r2SCAN meta-GGA predicts that Sc6SeS5 (space group P-3m1) has an atomic volume of 18.1 A^3/atom.
r2SCAN meta-GGA predicts that the Sr-Cu-Au compound SrCu9Au4 (space group I4/mcm, #140) has an atomic volume of 15.7 A^3/atom.
r2SCAN meta-GGA gives InTh4S3 (space group Pm-3m) an atomic volume of 26.0 A^3/atom.
rev-vdW-DF2 predicts that NaCl-type tin(II) sulfide has an atomic volume of 24.6 A^3/atom. Measurements on it find a volume of 24.39 Å³/atom (diffraction).